Simulation summary

CsZn₂F₅ (Cc) was studied in PBE, where its net magnetic moment equals 0.00 μB/atom.

ordered MgHf₀.₅Zr₀.₅N₂ (Imma) was studied in r2SCAN, where its formation energy equals -1.63 eV/atom.

WNBr₃ (Cmc2₁) was studied in r2SCAN+rVV10, where its volume equals 29.6 Å³/atom.

WOBr3 (P42/mnm) was studied in r2SCAN+rVV10, where its density equals 5.94 g/cm³, its energy above competing phases equals -24 meV/atom and its cohesive energy equals 4.23 eV/atom. As measured, WOBr3 (phase not stated) has a density of 5.87 g/cm³.

Within PBE, TaNbReB (Amm2) is found to have a volume of 13.9 Å³/atom.

Within PBE, Cs₂RuO₂Cl₄ (I4/mmm) is found to have a net magnetic moment of 0.00 μB/atom.

RaSr₂TeO₆ (I4̄) was studied in r2SCAN, where its net magnetic moment equals 0.00 μB/atom.

NbSe₂I₂ (C2/m) was studied in r2SCAN+rVV10, where its formation energy equals -0.68 eV/atom.

Within r2SCAN, Y2Os3Al (R-3m) is found to have a density of 11.88 g/cm³, a cohesive energy of 6.44 eV/atom and a states at Fermi level of 0.81 per eV per atom.

pyrochlore lutetium dititanate (Fd3̄m) was studied in r2SCANh, where its calculated least direct gap equals 4.10 eV and its density equals 7.45 g/cm³. When it is measured, the density is 7290 kg/m³.

Within r2SCAN+U, K₃Fe₅O₁₀ (Cm) (remark: the magnetic order is undecided) is found to have a largest atomic moment of 3.94 μB, a magnetisation of 0.14 T and a lead of parallel spins over the best other order of -13 meV per magnetic atom.

Within r2SCAN+rVV10, La₃BiSe₃ (P4/nmm) is found to have a density of 7.09 g/cm³, an energy above competing phases of 52 meV/atom, a cohesive energy of 5.34 eV/atom and a states at Fermi level of 0.52 per eV per atom.

Within r2SCAN, Li₂CdSi (R3̄m) is found to have a volume of 15.9 Å³/atom.

CaCoGa₅ (P4/mmm) was studied in r2SCAN, where its formation energy equals -0.30 eV/atom.

Within r2SCAN, ReSiO₄ (I4₁md) is found to have a largest atomic moment of 1.29 μB, a magnetisation of 0.00 T and a lead of parallel spins over the best other order of -219 meV per magnetic atom.

barium nickel vanadate (R3̄) was studied in r2SCAN+U, where its volume equals 12.7 Å³/atom. Measurements on it find a volume of 12.58 Å³/atom (diffraction).

Within r2SCAN+rVV10, GdPt₂Si₂ (P4/nmm) (remark: the magnetic order is undecided) is found to have a net magnetic moment of 0.00 μB/atom.

LiCo₃Rh₄ (P4/mmm) (double counting: fixed, kelvin: 600) was studied in PBEsol+DMFT at 600 K with a fixed double counting, paramagnetic, where its paramagnet's gap by DMFT equals 0.0 eV, its mass enhancement by DMFT equals 3.4, its electronic heat capacity coefficient γ by DMFT, per formula unit equals 280.7 mJ/(mol K²), its paramagnet's largest lasting local moment along one axis by DMFT equals 1.7 μB and its largest instantaneous local moment along one axis by DMFT equals 1.99 μB.

Pt2OI2 (I41/amd) was studied in PBE, where its density equals 8.90 g/cm³, its energy above competing phases equals 242 meV/atom, its cohesive energy equals 3.38 eV/atom and its states at Fermi level equals 0.32 per eV per atom.

pyrite-type palladium diantimonide was studied in r2SCAN+rVV10, where its net magnetic moment equals 0.00 μB/atom.

Within r2SCAN, AlIrS₃ (R3c) is found to have a density of 6.24 g/cm³, an energy above competing phases of 32 meV/atom and a cohesive energy of 4.76 eV/atom.

Within r2SCAN+D4, NHS2F6 (P1) is found to have a net magnetic moment of 0.00 μB/atom.

Cu₃Si₂Te₂O₁₃ (P1̄) was studied in r2SCAN+D4, where its volume equals 15.3 Å³/atom.

Within r2SCAN, Be₃B₂O₆ (C2) is found to have a calculated band gap of 7.03 eV.